Calculated properties

* HgBO2 [P21/c]: r2SCAN+rVV10 volume 14.1 Å^3/atom
* AcSCl [Pnma]: r2SCAN formation energy per atom -2.69 eV per atom
* AgAuS [Pbcm]: PBEsol formation energy per atom -0.03 eV per atom
* GeSi2O6 [I-42d]: HSE06 calculated smallest direct gap 7.07 eV
* Ba4FeO5 [Cmcm]: r2SCAN+U formation energy per atom -2.58 eV per atom
* FePO4 (ferric orthophosphate) [P6422]: r2SCAN magnetic moment 0.00 μ_B/atom
* Ni2O3 (nickelic oxide) [R-3]: r2SCAN maximum magnetic moment on an individual atom 1.47 μB, magnetization 0.00 T, ferromagnetic stabilization energy relative to the lowest competing magnetic order -19 meV per magnetic atom
* MgZrN2 [R-3m]: r2SCAN modulus of rigidity 134 GPa, Young's modulus 325 GPa
* cubic barium metastannate [Pm-3m]: PBE formation energy per atom -2.17 eV per atom
* TlI-type silver monochloride: r2SCAN volume 20.4 Å^3/atom [measured: AgCl (Fm-3m): volume = 21.33 Å³/atom (diffraction)]
* ThCr2Si2-type SrCo2P2 [I4/mmm]: r2SCAN volume 16.5 Å^3/atom [measured: volume = 16.71 Å³/atom (diffraction)]
* Li2WTcO6 [R3]: r2SCAN maximum magnetic moment on an individual atom 1.55 μB, magnetization 0.00 T, ferromagnetic stabilization energy relative to the lowest competing magnetic order -67 meV per magnetic atom